Cu2CdSiS4 (space group Pc), on the lattice of Cu2ZnSiS4 by HSE06 → theoretical smallest valence-to-conduction band gap at the same k-point 2.803 eV [experimental value: unstrained Cu2CdSiS4 (Pmn21): optical gap 2.52 eV (at an unstated temperature, by diffuse reflectance spectroscopy)]
BeZn₄SeTe₄ (space group Imm2), biaxially strained by +1.5% in the (100) plane by PBEsol → theoretical smallest valence-to-conduction band gap at the same k-point 1.215 eV
Rb₂ZnGeSe₄ (space group I-42m) by HSE06 → theoretical smallest valence-to-conduction band gap at the same k-point 3.113 eV
SiGe (space group Imm2), at 0.5 GPa by SCAN → theoretical smallest valence-to-conduction band gap at the same k-point 0.570 eV